vacancy-ordered double perovskite Cs2TeCl6: calculated and measured properties

Highest zone-center phonon (calculated without LO-TO splitting): expt.: 286 cm⁻¹ (powder, Raman) | calculated: PET-OMAD-S (machine-learned potential) 278.9 cm⁻¹; PBEsol 279.1 cm⁻¹; r²SCAN 279.9 cm⁻¹; r²SCAN+rVV10 285 cm⁻¹; LDA 281.9 cm⁻¹
Lattice constant a: expt.: 10.47 Å (K2PtCl6 type (J1_1)); 10.467 Å (single crystal, 293 K, single-crystal X-ray diffraction); 10.45 Å (J1_1 (K2PtCl6 type)) | calculated: PBE 10.77 Å; r²SCAN 10.55 Å; HSE06 10.73 Å; PBEsol 10.43 Å